DFT results

Be4ZnCd3Se8 (P1, no. 1) by r2SCAN → ε∞ (isotropic average) 6.056, static refractive index n(0) averaged over directions 2.461
wurtzite CdTe (P63mc, no. 186), +3% shear deformation between [11-20] and [1-100] by PBEsol (remark: without LO-TO splitting) → highest-frequency Γ mode without LO–TO splitting 146 1/cm; vs experimental value: unstrained CdTe (F-43m): highest zone-centre phonon 141 cm⁻¹ (Raman scattering)